Simulation summary

Calculations on fcc Pt with DFT (PBEsol) yield a bulk modulus of 291 GPa. In the lab, Pt (Fm-3m) shows a bulk modulus of 277 GPa (equation of state from compression to 100 GPa). Calculations on Sr2HfZrO6 in P4/mmm with PET-MAD-S 1.6 (machine-learned potential) yield a bulk modulus of 162 GPa. With DFT (PBEsol), we obtain for ordered AgInTe$_{1.5}$Se$_{0.5}$ in Fmm2 a bulk modulus of 47 GPa. Calculations on Zn$_2$SO in P-4m2 with AM05 yield a bulk modulus of 100 GPa. With DFT (PBE), we obtain for BiAgO$_2$ in R-3m a bulk modulus of 87 GPa. Calculations on InSc$_4$B$_2$N$_7$ in Cm with PET-OMAD-S (machine-learned potential) yield a bulk modulus of 134 GPa. With PET-OMat-S (machine-learned potential), we obtain for Sn$_2$Pb$_2$Ga in P2/c a bulk modulus of 42 GPa. With PET-MAD-S 1.6 (machine-learned potential), we obtain for ordered Hf$_{0.5}$Zr$_{0.5}$Si in Pmc2$_1$ a bulk modulus of 134 GPa. Calculations on Ir3RuRh6Ni2Al12 in Fmm2 with SevenNet-l3i5 (machine-learned potential) yield a bulk modulus of 196 GPa. With DFT (PBEsol), we obtain for Ga$_4$In$_2$P$_3$As$_3$ in P1 a bulk modulus of 71 GPa. With SevenNet-0 (machine-learned potential), we obtain for ordered Hf$_{0.75}$Zr$_{0.25}$O$_2$ in Immm a bulk modulus of 192 GPa. Calculations on Sn$_2$HfCdAu$_2$ in R3m with PET-OMAD-S (machine-learned potential) yield a bulk modulus of 97 GPa.